Calculated properties

Calculations on ordered Si0.5Ge2.5N4 (Pm, No. 6) (-1% uniaxial strain along [010]) with PBEsol yield a cell volume per atom of 12.0 Å3/atom.

Calculations on Pb2NbZrO6 (P4/mmm, No. 123) with SevenNet-l3i5 (machine-learned potential) yield a cell volume per atom of 14.5 Å3/atom.

Calculations on CeHfO4 (C2/c) with SevenNet-0 (machine-learned potential) yield a cell volume per atom of 13.0 Å3/atom.

Calculations on Hf2SiN4 (Cc, No. 9) with PBE yield a cell volume per atom of 11.9 Å3/atom.

Calculations on marcasite-type RuAs2 (+1% biaxial strain in the (001) plane) with r2SCAN yield a cell volume per atom of 17.1 Å3/atom. In the lab, unstrained RuAs2 (Pnnm) shows a volume of 16.61 Å³/atom (diffraction).

Calculations on Fe2Co2Ni (C2/m, No. 12) (at 5 GPa) with PBE yield a cell volume per atom of 11.0 Å3/atom.

With PBE+D3(BJ), we obtain for 1T-NbSe2 (P-3m1) a cell volume per atom of 20.7 Å3/atom. When NbSe2 (P-6m2) is measured, the volume is 21.56 Å³/atom (diffraction).

With PET-OMat-S+D3(BJ) (machine-learned potential), we obtain for Ga12P6As3BiSb2 (P1) a cell volume per atom of 23.1 Å3/atom.